Q: What does MS-PBEl give for tetragonal Al3BaZn (I4mm)?
A: The formation energy is -0.26 eV per atom.

Task: estimate the HSE06 result for orthorhombic S2SeY2 (Immm).
Answer: volume 27.6 Å³ per atom

Q: What does r2SCAN+rVV10 give for Al5P3BiSb (R3m) (+3.6% shear strain between [1-100] and [0001])?
A: The density of states within about 0.2 eV of the Fermi level is 0.054 states/eV per atom.

Q: What does r2SCAN+D3(BJ)-ATM give for LaPtSbO6 (P312) (remark: doubtful)?
A: The mean electron effective mass is 2.84 electron masses.

Task: estimate the HSE06 result for orthorhombic Fe3Mn2 (Fmmm) (remark: doubtful: it relaxed to a cell whose proportions differ from the given one's by over 8%).
Answer: density of states within about 0.2 eV of the Fermi level 0.430 states/eV per atom, spin polarisation near the Fermi level -43.73 % and largest spin moment on one atom 4.145 μB

In the lab, LuAuSi (P-6m2) shows a volume of 18.79 Å³/atom (diffraction).
Task: estimate the OFR2 result for LuAuSi (P63mc).
Answer: volume 18.8 Å³ per atom

Task: estimate the r²SCAN result for hexagonal C2SiTi2W (P63/mmc).
Answer: formation energy -0.64 eV per atom

Task: estimate the PBEsol result for trigonal CaIInO6 (P312).
Answer: hole mass (harmonic mean over directions) 4.122 m_e, shear modulus (Hill average) 44.41 GPa, Young's modulus (Hill average) 115.1 GPa, elastic constant C11 207.6 GPa and elastic constant C12 107.1 GPa

Q: What does PET-MAD-S 1.6 (machine-learned potential) give for cubic AlCuPt2 (Fm-3m)?
A: The volume is 13.8 Å³ per atom.

Task: estimate the HSEsol result for tetragonal AsCuNa2S4 (I-42m) (using the Na2CuSbS4 cell parameters).
Answer: lowest optical phonon at the zone centre (negative if imaginary) 71.79 cm⁻¹

Q: What does r2SCAN+SOC give for tetragonal Hf2RhZr (P4/mmm)?
A: The formation energy is -0.47 eV per atom.

Q: What does optPBE-vdW give for HfIr2Cu (P4/mmm)?
A: The bulk modulus is 221 GPa.

Experiment gives Ag2InSc (Fm-3m) a volume of 18.97 Å³/atom (diffraction).
Q: What does PET-OMAD-S (machine-learned potential) give for Heusler Ag2InSc?
A: The volume is 18.6 Å³ per atom.

Q: What does HISS give for hexagonal C3CrMoW (P-6)?
A: The volume is 9.4 Å³ per atom.

Task: estimate the PET-MAD-S 1.6 (machine-learned potential) result for SrCuZn2Sn (Imm2).
Answer: shear modulus (Hill average) 27.49 GPa, Young's modulus (Hill average) 70.78 GPa, Poisson's ratio (Hill average) 0.287, longitudinal speed of sound in a polycrystal 3.814 km/s, transverse speed of sound in a polycrystal 2.083 km/s and elastic Debye temperature 250.7 K

Task: estimate the PBEsol result for monoclinic AlInTe3 (P21/m) (using the BiAlTe3 cell parameters).
Answer: lowest optical phonon at the zone centre (negative if imaginary) 22.62 cm⁻¹